First-principles data

| formula | symmetry | system | functional | remark | result | measured |
|---|---|---|---|---|---|---|
| K₂NaGaAs₂ | Ibam | - | r2SCAN+rVV10 | - | magnetic moment per atom 0.00 μB per atom | - |
| pyrochlore Y₂Ti₂O₇ | Fd-3m | - | G0W0@r2SCAN (with r2SCAN's spin-orbit coupling added) | - | calculated minimum direct band gap (G0W0+SOC) 4.83 eV; calculated direct QP gap minus fundamental QP gap (G_0W_0, SOC included) 0.02 eV | - |
| SrAu2O4 | I41/a | - | r2SCAN+U | - | calculated smallest direct gap 1.98 eV | - |
| CdZnTe₂ | I-42d | Sb_Te | r2SCAN+rVV10, against HSE06's band edges | - | acceptor ionisation energy (EA − EV) 0.42 eV; deepest defect energy level (above the VBM or below the CBM, whichever is closer) 0.42 eV | - |
| Ba₃(UO₂)₂(As₂O₇)(AsO₄)₂ | C2/c | - | r2SCAN+rVV10 | - | atomic volume 15.5 A^3/atom | volume 15.69 Å³/atom (293 K, diffraction) |
| Sr8HfZr7O24 | P-1 | (20-1) surface | r²SCAN | - | γ_surf 1.27 J/m² | - |
| 2H-NbTe₂ | P6₃/mmc | - | r2SCAN+rVV10 | - | energy per unit area required to peel a layer from the bulk 22.11 meV Å⁻² | - |
| Lu₂Co₃Al | R-3m | (21-31) surface plane | r²SCAN | - | γ_surf 1.78 J/m² | - |
| Cu₂Mo₃Se₄ | P-1 | (0 1 0) surface plane | r²SCAN | - | γ_surf 0.23 J/m² | - |
| Nd₂InTe | Fm-3m | - | r²SCAN | - | formation energy -0.81 eV atom⁻¹ | - |
| Ni2FeSbO6 | R3 | - | r²SCAN | - | modulus of rigidity 88 GPa; elastic modulus (E) 231 GPa | - |
| YCuAl₂ | R-3m | (02-21) surface plane | r²SCAN | on (02−21), nearest to Al and Y | r2SCAN energy of CH₄ fragments coadsorbed on neighboring sites 0.06 eV | - |
| Hf6Pd7Ga16 | Fm-3m | - | r²SCAN | - | compression modulus 136 GPa | - |
| cinnabar (HgS) | - | - | G0W0 with the Wannier-Mott model (from r2SCAN) | with the binding by the Wannier-Mott model | calculated G0W0+BSE optical gap 2.28 eV; lowest direct excitonic transition energy from G₀W₀ and the Bethe–Salpeter equation 2.31 eV | band gap 2.0 eV (hexagonal, 300 K) |
| Sc₃GeSe₂ | Immm | - | r2SCAN+rVV10 | - | modulus of rigidity 59 GPa; elastic modulus (E) 144 GPa | - |
| Pb₂Sb₂O₇ | Ima2 | - | r²SCAN | - | formation energy -1.50 eV atom⁻¹ | - |